1. coesite (O₂Si) (C2/c, no. 15): GGA-PBEsol calculated lowest direct bandgap 5.748 eV [observed: O2Si (P42/mnm): optical gap 8.75 eV (single crystal, 290 K, optical absorption threshold)]